Li3HTeO5 (P-1, #2) was studied in DFT (r2SCAN), where its volume equals 9.3 Å³/atom.
Ni2FeSbO6 (R3, #146) was studied in hybrid DFT (HSE06), where its volume equals 10.5 Å³/atom.
Sc2SnTe5 (C2/m, #12) was studied in r²SCAN+rVV10, where its volume equals 30.7 Å³/atom.
Within r²SCAN+rVV10, Ag4NiTe4 (P2_1/c, #14) is found to have a volume of 23.1 Å³/atom.
When LaCoGe (P4/nmm) is measured, the volume is 20.60 Å³/atom (diffraction). LaCoGe (I4_1md, #109) was studied in DFT (r2SCAN), where its volume equals 21.9 Å³/atom.
Within DFT (r2SCAN), MgFe2ZnGe2 (P4/nmm) is found to have a volume of 15.2 Å³/atom.
Within DFT (r2SCAN), Hf2CuSi3 (Pmmn, #59) (NM calculation) is found to have a volume of 16.1 Å³/atom.
CaMnTiN3 (Imm2, #44) was studied in DFT (r2SCAN), where its volume equals 11.6 Å³/atom.
Within DFT (r2SCAN), Ba2La2NiAs4 (P6_3/mmc, #194) is found to have a volume of 29.4 Å³/atom.
ZrW (P321, #150) was studied in DFT (r2SCAN), where its volume equals 19.7 Å³/atom.
In experiments on Bi2Se3 (R-3m), the volume is 28.38 Å³/atom (diffraction). Bi2Se3 (P2_1/m, #11) was studied in r²SCAN+rVV10, where its volume equals 30.6 Å³/atom.
Within r²SCAN+rVV10, GeIr2O7 (P21/c) is found to have a volume of 10.1 Å³/atom.
Y2ZnNiSe5 (P-4m2) was studied in r²SCAN+rVV10, where its volume equals 23.1 Å³/atom.
Within DFT (r2SCAN), RuCu3Si3 (P-1, #2) is found to have a volume of 12.9 Å³/atom.
Ti3S4F (C2/m, #12) was studied in r²SCAN+rVV10, where its volume equals 17.8 Å³/atom.
Within r²SCAN+rVV10, AuTaWTe5 (P1, #1) is found to have a volume of 29.7 Å³/atom.
Measurements on NiSi2 (Fm-3m) find a volume of 13.17 Å³/atom (diffraction). Within DFT (r2SCAN), NiSi2 (Cmcm, #63) is found to have a volume of 14.8 Å³/atom.
CuV2S4 (F-43m) was studied in DFT (PBEsol), where its volume equals 15.9 Å³/atom.
Rb2Au3In (Pmma, #51) was studied in DFT (r2SCAN), where its volume equals 28.9 Å³/atom.
Bi2CdS4 (C2/m) (no spin) was studied in r²SCAN+rVV10, where its volume equals 24.4 Å³/atom.
Within r²SCAN+U, Ni2Sc2O5 (C2, #5) is found to have a volume of 10.9 Å³/atom.
Ni2Rh2O5 (C2/m, #12) was studied in r²SCAN+U, where its volume equals 10.5 Å³/atom.
Within r²SCAN+rVV10, V3PdSb3 (Ama2) is found to have a volume of 19.5 Å³/atom.
Within r²SCAN+rVV10, BaY2WTe6 (P2_1/m, #11) is found to have a volume of 35.4 Å³/atom.
NbGe5 (P-1, #2) was studied in DFT (r2SCAN), where its volume equals 19.9 Å³/atom.
Within DFT (r2SCAN), Cs3PrN2 (Ibam, #72) is found to have a volume of 29.9 Å³/atom.
InGaSe (P-3m1, #164) was studied in r²SCAN+rVV10, where its volume equals 28.1 Å³/atom.
Mg2Si2Te5S (P2) was studied in r²SCAN+rVV10, where its volume equals 32.4 Å³/atom.
CaMn4Al6Si2 (Immm) was studied in DFT (r2SCAN), where its volume equals 15.0 Å³/atom.
Within r²SCAN+U, NiGe2O5 (P-1, #2) is found to have a volume of 10.1 Å³/atom.
Within DFT (r2SCAN), BaSrCrRuO6 (P6_3mc, #186) is found to have a volume of 12.7 Å³/atom.
Within r²SCAN+rVV10, Co3Sn3As4 (P21/c) is found to have a volume of 18.1 Å³/atom.